Calculated properties

Within MACE-MPA-0 (machine-learned potential), hexagonal NiTe is found to have a bulk elastic modulus of 93 GPa. In experiments on it, the bulk modulus is 103 GPa.
Within DFT-PBEsol, NaInSe<sub>2</sub> (space group R-3m, rhombohedral) (-2.4% equibiaxial strain in (0001)) is found to have a bulk elastic modulus of 49 GPa.
Cu3Au-type ScPt<sub>3</sub> was studied in DFT-PBEsol, where its bulk elastic modulus equals 228 GPa.
Within PET-OMAD-S (machine-learned potential), Rb2NaInF6 (space group Fm-3m) (on the lattice of Cs2NaInF6) is found to have a bulk elastic modulus of 27 GPa.
TiMoN (space group I-4m2, tetragonal) was studied in PET-OMAD-S (machine-learned potential), where its bulk elastic modulus equals 221 GPa.
Within PET-OMAD-S (machine-learned potential), defect chalcopyrite CdIn2Se4 (space group I-4) is found to have a bulk elastic modulus of 28 GPa.
rock-salt RbF (space group Fm-3m) was studied in DFT-PBE, where its bulk elastic modulus equals 25 GPa. As measured, it has a bulk modulus of 26.2 GPa (NaCl structure, 298 K, adiabatic).
w-BN (space group P63mc) was studied in DFT-PBEsol, where its bulk elastic modulus equals 387 GPa. As measured, it has a bulk modulus of 400 GPa (wurtzite, 300 K).
NbTiCN (space group P3m1, trigonal) was studied in SevenNet-0 (machine-learned potential), where its bulk elastic modulus equals 258 GPa.
Within DFT-PBEsol, Al<sub>4</sub>PN<sub>3</sub> (space group R3m, rhombohedral) is found to have a bulk elastic modulus of 148 GPa.
Ir2RhAg (space group P3m1) was studied in DFT-r2SCAN, where its bulk elastic modulus equals 246 GPa.
ordered YSb<sub>0.5</sub>P<sub>0.5</sub> (space group P4/mmm, tetragonal) was studied in DFT-PBEsol, where its bulk elastic modulus equals 75 GPa.
Within DFT-PBEsol, NaCl-type LaS is found to have a bulk elastic modulus of 91 GPa. As measured, LaS (Fm-3m) has a bulk modulus of 89 GPa (powder, synchrotron X-ray diffraction in a diamond anvil cell).
TiSiC<sub>2</sub> (space group P3m1, trigonal) (ε_[11-20] = +1.5%, uniaxial) was studied in DFT-PBEsol, where its bulk elastic modulus equals 172 GPa.
HfTi<sub>2</sub>N<sub>3</sub> (space group P-3m1, trigonal) was studied in SevenNet-0 (machine-learned potential), where its bulk elastic modulus equals 278 GPa.
Within DFT-PBEsol, InBN<sub>2</sub> (space group P-4m2, tetragonal) is found to have a bulk elastic modulus of 219 GPa.
Within DFT-PBEsol, ordered Mg<sub>0.5</sub>Zn<sub>0.5</sub>F<sub>2</sub> (space group I4<sub>1</sub>md, tetragonal) is found to have a bulk elastic modulus of 107 GPa.
Within DFT-r2SCAN, TiNbN<sub>2</sub> (space group P-6m2, hexagonal) is found to have a bulk elastic modulus of 299 GPa.
ordered Hg<sub>0.5</sub>Zn<sub>0.5</sub>S (space group P3m1, trigonal) was studied in DFT-PBEsol, where its bulk elastic modulus equals 66 GPa.
HfZrN2 (space group P-6m2) was studied in PET-MAD-S 1.6 (machine-learned potential), where its bulk elastic modulus equals 224 GPa.
zinc-blende BeSe (external pressure of 4 GPa) was studied in DFT-PBEsol, where its bulk elastic modulus equals 95 GPa. In experiments on BeSe (F-43m) at ambient pressure, the bulk modulus is 92.2 GPa.
Within PET-MAD-S 1.6 (machine-learned potential), WRu<sub>2</sub>Al (space group Fm-3m, cubic) is found to have a bulk elastic modulus of 224 GPa.
Within DFT-PBEsol, tetragonal SiS<sub>2</sub> is found to have a bulk elastic modulus of 27 GPa.
NbMo (space group Cmme, orthorhombic) was studied in DFT-PBEsol, where its bulk elastic modulus equals 227 GPa.
Pt2Si (space group I4/mmm) (at 5 GPa) was studied in DFT-PBEsol, where its bulk elastic modulus equals 255 GPa.
InN was studied in DFT-PBEsol, where its bulk elastic modulus equals 135 GPa. Experimentally, InN (P63mc) has a bulk modulus of 139 GPa (wurtzite, from measured elastic constants).
Within PET-OMAD-S (machine-learned potential), ordered ScSe<sub>0.75</sub>S<sub>0.25</sub> (space group Pm-3m, cubic) is found to have a bulk elastic modulus of 93 GPa.
BaCl2 (space group Fm-3m) (on the lattice of SrCl2) was studied in revPBE+D3, where its bulk elastic modulus equals 51 GPa. In experiments on unstrained BaCl2 (Pnma), the bulk modulus is 47.2 GPa.
half-Heusler TiNiGe was studied in DFT (LDA), where its bulk elastic modulus equals 175 GPa.
stishovite (SiO<sub>2</sub>) (space group P4<sub>2</sub>/mnm, tetragonal) was studied in PET-OMAD-S (machine-learned potential), where its bulk elastic modulus equals 281 GPa. In the lab, it shows a bulk modulus of 314 GPa (stishovite).
Ta3NbC4 (space group Pm-3m) was studied in DFT-PBEsol, where its bulk elastic modulus equals 340 GPa.
TiNi<sub>2</sub>Ga (space group Fm-3m, cubic) (constrained to the TiNi<sub>2</sub>Sn lattice) was studied in DFT-PBEsol, where its bulk elastic modulus equals 105 GPa.